Computed values

(10-1) Al2GeO5 surface (C2/c, #15) | r2SCAN | IP 7.33 eV
(0001) YInTe2 surface (R-3m, #166) | r2SCAN+rVV10 | IP 3.88 eV
Cs2ZrSnTe4 (P2/c), (10-1) surface | r2SCAN+rVV10 | IP 3.57 eV
Ca4LaAsSe4 (I4/m), (310) surface | r2SCAN+rVV10 | IP 3.83 eV
Ca2B2S5 (C2/c), (100) surface | r2SCAN | IP 5.73 eV
(0001) 2H-MoS2 surface | r2SCAN+rVV10 | IP 5.70 eV; vs experimental value: MoS2 (2H monolayer, P63/mmc): ionisation energy = 6.02 eV (monolayer, UPS)
(001) Y2O2Te surface (I4/mmm, #139) | r2SCAN+rVV10 | IP 6.18 eV
(30-1) Cd2Be3Se5 surface (C2, #5) | r2SCAN+rVV10 | IP 6.13 eV
(100) Nb2O5 surface (C2/m, #12) | r2SCAN+rVV10 | IP 7.64 eV; vs experimental value: Nb2O5 (phase not stated): ionisation energy = 7.79 eV
La2O2(O2) (C2/m, #12), (11-1) facet | r2SCAN | IP 4.98 eV
(001) SrNd2O4 surface (Pnma, #62) | r2SCAN (remark: 4f levels left out) | IP 5.67 eV
(001) CaY2O4 surface (Pnma, #62) | r2SCAN | IP 6.03 eV
(010) CaAl2O4 surface (P2_1/m, #11) | r2SCAN | IP 5.61 eV
(102) AgZn2GaSe4 surface (I-42m, #121) | r2SCAN | IP 5.82 eV
(100) Ca4ScGaAl2O10 surface (P2_1/c, #14) | r2SCAN | IP 6.04 eV
(100) B1 YN surface | r2SCAN | IP 3.32 eV
(110) AuGaO2 surface (P4_2/mmc, #131) | r2SCAN | IP 5.28 eV
(001) K3Sr2Ca2Bi3F20 surface (I4_1/amd, #141) | r2SCAN | IP 6.95 eV
(001) NaCa3AlAs2Se2 surface (C2/c, #15) | r2SCAN+rVV10 | IP 3.58 eV
LuAgS2 (R-3m), (0001) surface | r2SCAN | IP 5.00 eV
LiNdCl4 (I41/a), (101) surface | r2SCAN+rVV10 (remark: 4f levels left out) | IP 7.85 eV
(10-14) CaSnN2 surface (R-3m, #166) | r2SCAN+rVV10 | IP 4.06 eV
(0001) 2H-GaS surface | r2SCAN | IP 6.23 eV; vs experimental value: GaS (P63/mmc): ionisation energy = 6.5 eV
(001) MgSb2S4 surface (Pnma, #62) | r2SCAN | IP 6.17 eV